1. wurtzite InAs (No. 186): r²SCAN volume 28 Å^3/atom [experimental value: InAs (F-43m): volume = 27.79 Å³/atom (diffraction)]